Simulation summary

We ran rVV10 on a sheet of CoSeBr (Pmmn) (2 layers) (remark: doubtful) and found that its near-E_F spin polarization is 3.28 %.
We ran DFT-PBEsol on the (001) surface of CrPd3Au (C2/c) (4.5 Å film) (remark: not the ground state) and found that its density of states within about 0.2 eV of the Fermi energy is 1.092 states/eV per atom, its near-E_F spin polarization is 63.74 % and its largest single-site spin moment (m_max) is 3.293 μ_B.
We ran DFT-HSE06 on a neutral fluorine-site vacancy in Cs₂BiF₆ (P3̄m1, No. 164) (vs. pure elements, 27 atoms/cell) (remark: doubtful: it includes the strain energy of another functional's geometry) and found that its energy of formation is 0.30 eV.
We ran PET-OMat-S (machine-learned potential) on SrPd₂ZnAl (I4̄m2, No. 119) and found that its cell volume per atom is 20.5 Å³ per atom.
When ordered Sn₀.₅Si₀.₅O₂ (Pmmm, No. 47) is calculated with LDA+U, the effective mass of electrons is 0.28 m_e.
When a (112̄0)-oriented BaCa₂Br₆ surface (P3̄1m, No. 162) (14.7-Å-thick slab) is calculated with r2SCAN+D3(BJ)+SOC (remark: doubtful: it includes the strain energy of another functional's geometry), the surface formation energy is 0.34 J/m².
We ran DFT-r2SCAN on Bi substituting for Ni in B20 NiSi (P213) (1 in 16) (remark: doubtful: the average over energy may be far from the value at the Fermi level itself, and can even change the other way) and found that its density of states within about 0.4 eV of the Fermi energy is 0.364 states/eV per atom.
We ran HSE06+D3(BJ) on a tantalum atom occupying a titanium lattice site in TiAl₂Cl₈ (C2/c, No. 15) (site fraction 1/4) (remark: doubtful) and found that its calculated largest energy gap near the Fermi level is 2.163 eV.
When an isolated sheet of ordered MoS₁.₂Se₀.₈ (Cm, No. 8) (1L) is calculated with r2SCAN+D3(BJ)-ATM, the CBM depth below vacuum is 4.18 eV.
We ran HSEsol on the (100) surface of AgCu2Al4 (I4mm) (6.9 Å film) (remark: doubtful: it includes the strain energy of another functional's geometry) and found that its surface formation energy is 1.23 J/m².
When a (0 1 0)-oriented TaRu₃Co₂Al₄ surface (Amm2, No. 38) (8.4-Å-thick slab) is calculated with DFT-r2SCAN, the magnetization M is 0.17 μB/atom.
When an iridium atom occupying a gallium lattice site in MAX-phase V₂GaC (25% Ir substitution) is calculated with MS-B86bl, the density of states within about 0.4 eV of the Fermi energy is 0.544 states/eV per atom.
When a (1 1 0)-oriented ScHfCuGa surface (F4̄3m, No. 216) (4.6-Å-thick slab) is calculated with vdW-DF, the work function φ is 3.22 eV.
When a film, in (110) orientation, of Cs₂Rh₂NiS₄ (ca. 8 Å thick, in the ordered crystal's own setting, outermost S sites occupied by Te) is calculated with DFT-PBEsol, the density of states within about 0.2 eV of the Fermi energy is 0.842 states/eV per atom and the largest single-site spin moment (m_max) is 0.465 μ_B.
When a potassium atom occupying a strontium lattice site (site 3 of 3) in SrSiO₃ (P1̄, No. 2) (site fraction 1/6) is calculated with DFT-PBEsol, the total spin magnetic moment of the cell is 1 μ_B and the largest single-site spin moment (m_max) is 0.171 μ_B.
We ran DFT-PBEsol on CrFeCo2 (I-4m2) (remark: doubtful) and found that its C12 is 173.8 GPa, its C13 is 140.8 GPa, its C33 is 289.3 GPa, its C44 is 186.6 GPa, its largest single-site spin moment (m_max) is 1.832 μ_B and its Poisson's ratio (Hill) is 0.228.
When an isolated sheet of Sn₃S₅Se is calculated with DFT-r2SCAN (remark: doubtful), the ionization potential is 6.89 eV.
We ran PBEsol+D3 on an isolated sheet of 4H-PbI₂ (1L) and found that its CBM depth below vacuum is 3.62 eV.
We ran MVS on Fe₃C (Pnma, No. 62) and found that its density of states within about 0.4 eV of the Fermi energy is 0.594 states/eV per atom, its near-E_F spin polarization is -46.47 % and its largest single-site spin moment (m_max) is 2.396 μ_B.
When a (1 0 0)-oriented Li₂BaAs₂ surface (I4/mmm, No. 139) (9.0-Å-thick slab) is calculated with HSE03, the calculated smallest valence-to-conduction band gap at the same k-point is 0.631 eV.
We ran r2SCAN+rVV10+SOC on IrBiS (Pca2₁, No. 29) (remark: doubtful: it includes the strain energy of another functional's geometry) and found that its formation energy from the elements is -0.33 eV atom⁻¹.
In the lab, Ba2BiTaO6 (R-3) shows a band gap of 3.2 eV (film, 40 nm, optical absorption). When a rhenium atom occupying a tantalum lattice site in rhombohedral double perovskite Ba₂BiTaO₆ (site fraction 1/4) is calculated with DFT-r2SCAN (remark: doubtful: the run may have ended in a false, metastable or unconverged electronic or spin state), the calculated largest energy gap near the Fermi level is 0.954 eV and the calculated HOMO-LUMO gap is 0.000 eV.
We ran optB88-vdW on a (0 1 0)-oriented LaCO surface (C2/m, No. 12) (4.0-Å-thick slab) and found that its ionization potential is 5.19 eV.
We ran r2SCAN+rVV10 on As substituting for O in Sr2CoNbO6 (Fm-3m) (1 in 24) and found that its total spin magnetic moment of the cell is 13 μ_B and its largest single-site spin moment (m_max) is 2.877 μ_B.
When NiAuIn2 (P-3m1) is calculated with DFT-PBEsol, the density of states within about 0.2 eV of the Fermi energy is 0.419 states/eV per atom, the mean Fermi velocity ⟨v_F⟩ is 8.626 10⁵ m/s, the VRH shear modulus G is 28.09 GPa, the Young's modulus E in the Hill approximation is 77.15 GPa, the C11 is 122.6 GPa and the C12 is 90.72 GPa.
We ran DFT-r2SCAN on Cd substituting for Si in akimotoite (MgSiO3) (R-3) (1 in 8) and found that its total spin magnetic moment of the cell is 2 μ_B and its largest single-site spin moment (m_max) is 0.248 μ_B.
When a gallium atom occupying a zinc lattice site in AgZn₂MnS₄ (I4̄2m, No. 121) (site fraction 1/8) is calculated with MACE-MPA-0 (machine-learned potential), the substitution energy E_sub is -0.52 eV.
When a (112̄0)-oriented ordered In₀.₄Ga₀.₆P₀.₂Sb₀.₈ surface (R3m, No. 160) (8.7-Å-thick slab) is calculated with DFT-HSE06, the calculated band-gap energy is 1.37 eV.
We ran DFT-r2SCAN on an arsenic atom occupying a sulfur lattice site (6-fold site) in RaCrS₂ (P4/nmm, No. 129) (site fraction 1/16) and found that its density of states within about 0.4 eV of the Fermi energy is 0.212 states/eV per atom, its near-E_F spin polarization is 99.00 %, its total spin magnetic moment of the cell is 31 μ_B and its largest single-site spin moment (m_max) is 3.637 μ_B.
We ran DFT-r2SCAN on Cs₂ZnCl₃F₂ (Amm2, No. 38) and found that its formation energy from the elements is -1.96 eV atom⁻¹.
We ran DFT-r2SCAN on an indium atom occupying a magnesium lattice site in ordered Mg₀.₂₅Zn₀.₇₅S (Pmm2, No. 25) (site fraction 1/4) and found that its a is 3.862 Å, its b-axis lattice constant is 7.803 Å, its unit cell dimension c is 5.500 Å, its average bond length at the dopant site (4 nearest neighbors) is 2.628 Å and its volume change per atom is 2.055 %.
When a silicon atom occupying a gallium lattice site in Ga₂Al₅P₇ (Imm2, No. 44) (site fraction 1/4) is calculated with optPBE-vdW, the calculated largest energy gap near the Fermi level is 1.446 eV and the calculated HOMO-LUMO gap is 0.000 eV.